Compound  Space group  Functional  Result  lab value
Sr₃LaSc₈O₁₆(001)  Pm  r2SCAN  E_surf 1.19 J m⁻²  -
NH₄Be₂(BO₃)F₂  R3  HSE06  computed E_g (direct) 8.09 eV  NH4Be2(BO3)F2 (R32): optical gap 8.12 eV (UV absorption edge)
Mg₁₉Cd₅Te₂₃  Amm2  r2SCAN+rVV10  average volume per atom 33.3 Å3/atom  -
Nb2WRe5N12  Cm  r2SCAN  maximum local moment m_max 0.70 μB; net magnetization 0.00 T; magnitude of the spin polarization at the Fermi level 0.00 %; energy of the lowest non-ferromagnetic order relative to the ferromagnetic state -55 meV per magnetic atom  -
LiNi₃O₄  Pm3̄m  r2SCAN  ΔE_f -1.29 eV per atom  -
HfTi3C3N  P21/m  r2SCAN  shear modulus μ 205 GPa; E-modulus 487 GPa  -
Ti₂NiCu₃Al₂  Pn3̄m  r2SCAN  average volume per atom 13.1 Å3/atom  -
Al₇TiV₇BO₂₈  P1  HSE06  computed bandgap energy 2.26 eV  -